| Crystal | Symmetry | System | Theory | Remark | Computed band-gap energy [eV] | measured |
|---|---|---|---|---|---|---|
| Pd3Sb4 | C2/m | at 7.5 GPa | HSE | - | 0.00 | - |
| Mg2Pb3S3Se2 | R-3m | - | AM05 | - | 0.60 | - |
| La$_4$SbTe$_3$ | Cmmm | fixed La$_4$AsTe$_3$ cell | r²SCAN | - | 0.00 | - |
| Rb$_4$HfSe$_4$ | I$\bar{4}$2m | - | GW (G0W0 from r²SCAN) | - | 4.01 | - |
| Hf$_4$Ag$_3$PdCu$_4$ | Amm2 | - | HSE | - | 0.00 | - |
| WSn2S6 | C2/m | -2% uniaxial strain along [010] | rev-vdW-DF2 | - | 0.00 | - |
| SnSe$_2$ (stannic selenide) | P2$_1$/c | - | HSE06+D3 | - | 2.44 | SnSe2 (1T layered hexagonal (trigonal), P-3m1): band gap = 1.0 eV (optical absorption) |
| CdHg$_3$MgSe$_5$ | R3m | P = 1.5 GPa | GGA-PBEsol | - | 0.00 | - |
| HfZr$_2$Ag | P4/mmm | (110) in-plane biaxial strain of +2%, no out-of-plane cell relaxation | r²SCAN | - | 0.00 | - |
| La$_4$IrRh$_3$Au$_2$ | Cm | under uniaxial strain of +0.75% in the [100] direction | HSE | - | 0.00 | - |
| SnV$_2$O$_6$ | C2/c | fixed SnNb$_2$O$_6$ cell | HSE | - | 1.68 | - |
| C$_6$H$_{20}$Cl$_2$N$_2$O$_{10}$ | C2/c | P = 6 GPa | PBE0-1/3 | - | 9.85 | - |
| InAl$_4$NSb$_4$ | I$\bar{4}$ | P = 1 GPa | HSEsol | - | 0.97 | - |
| Li$_2$NbF$_6$ | P$\bar{3}$1m | - | WC | - | 0.00 | - |
| InPS | C2/m | - | HSEsol | - | 1.48 | - |
| NaSrHfNbO$_6$ | P4/nmm | - | r²SCAN | - | 1.46 | - |
| Ir$_3$Pt$_2$Al$_5$ | P4/mmm | (001) biaxial strain, ε = +2% | HSE | - | 0.00 | - |
| B$_4$SbAsP$_2$ | Pm | - | M06-2X | - | 3.15 | - |
| SrO$_4$ (strontium superoxide) | P2/m | - | rev-vdW-DF2 | - | 0.00 | - |
| In$_3$AlSbP$_2$As | Ima2 | (001) in-plane biaxial strain of +2%, no out-of-plane cell relaxation | HSE | - | 0.62 | - |
| Pt$_3$Al$_4$ | R$\bar{3}$m | fixed Rh$_3$Al$_4$ cell | MS2 | - | 0.00 | - |
| Zr$_4$Ru$_8$SnGe$_3$ | Pm$\bar{3}$m | fixed Ti$_4$Ru$_8$SnGe$_3$ cell | r²SCAN | - | 0.15 | - |
| rhombohedral S | R-3 | -2.25% biaxial strain in the (11-20) plane, other dimensions held | DD-r²SCANH | - | 3.85 | unstrained S (Fddd): band gap = 2.65 eV (298 K) |
| SnAl2O4 | Cmcm | - | evGW0@r²SCAN | - | 3.07 | - |
| InGa4Al2As7 | R3m | on the lattice of InGa4Al2P7 | HSE | - | 1.47 | - |
| InGaB$_2$As$_4$ | Cm | P = 5 GPa | r²SCANh | - | 0.92 | - |
| Kr | Im-3m | - | r²SCAN+D3(BJ) | - | 8.04 | Kr (solid): band gap = 11.6 eV (ionization to conduction band bottom) |
| Ga$_2$TeS | P6$_3$mc | - | HSE06+D3 | - | 1.44 | - |
| Zr$_2$CrAu | P4/mmm | - | HSE | - | 0.00 | - |
| MnBiO$_4$ | I4$_1$/amd | magnetic configuration: parallel | HSE | - | 0.48 | - |
| CdGaSbS | R3m | - | r²SCANh | - | 0.98 | - |
| Li2V2Se3S | P3m1 | on the lattice of Li2Nb2Se3S | TASK | doubtful: the gap is so narrow that the bands may be crossed or inverted | 0.11 | - |